First-principles data

[HSE06@PBE] In2GaAlO6 (space group R-3), (11-20) surface, 7.9 Å film: calculated E_g (direct) = 2.941 eV
[DFT (PBEsol)] CoGe2Pt4Ru2Si2 (space group P3m1): N(E) within ~0.4 eV of E_F = 0.610 states/eV per atom
[DFT (PBEsol)] BN (space group P-6m2), sheet, 2 layers: calculated bandgap energy = 4.4 eV [experiment: BN (P-6m2): optical gap 6.1 eV (film, 1 layer, 10 K, deep-UV reflectance and photoluminescence)]
[r2SCAN meta-GGA] AsGa3PSb (space group P3m1), (11-20) slab, d_slab = 8.0 Å: electron affinity = 4.0 eV
[LDA (VWN)] ZrV2 (space group I41/amd), Ta substituting for Zr, under +2.4% of biaxial strain in the (001) plane, 12.5% Ta: N(E) within ~0.4 eV of E_F = 1.676 states/eV per atom
[DFT (PBE)] Ba3N (space group P-31m), V_N[0], 24-atom host supercell, Ba-rich regime: formation energy E_f = 0.5 eV
[r2SCAN meta-GGA] S3Sc4SeTe2, sheet (remark: doubtful): ionization energy = 4.9 eV
[PET-OMat-S (machine-learned potential)] β-BaO8P2Zr, Ge_P, 1 out of 6: energy of substitution = 4.4 eV
[DFT (PBEsol)] LaRu4P12 (space group Im-3), neutral Ru interstitial, 34-atom cell: N(E) within ~0.4 eV of E_F = 0.181 states/eV per atom
[HSE06@PBE] GeBi2Sb2Te7 (space group P-3m1): calculated largest energy gap near the Fermi level = 0.449 eV, calculated gap between the highest occupied and lowest unoccupied levels = 0.449 eV
[DFT (PBEsol)] AlGaIn2Te4 (space group I222) (remark: doubtful: the cell and its end members may not have kept one structure): alloy formation enthalpy from the I-42m parent compounds In3GaTe4 and Al3GaTe4 = 56.17 meV per atom
[DFT (PBEsol)] GaAl2AsSb2 (space group Imm2), (010) surface, 19.1 Å film: electron affinity = 4.3 eV
[DFT (PBE)] C2SiTa (space group P63mc): N(E) within ~0.4 eV of E_F = 0.342 states/eV per atom
[HSE06@PBE] quartz-type GeO2, (0001) slab, d_slab = 9.6 Å: ionization energy = 9.6 eV
[revTPSS] Li2AuGe (space group F-43m), Ag substituting for Au, 1 in 8: N(E) within ~0.4 eV of E_F = 0.243 states/eV per atom
[DFT (PBE)] Al2As3B (space group P3m1), (11-20) slab, d_slab = 5.8 Å: electron affinity = 4.4 eV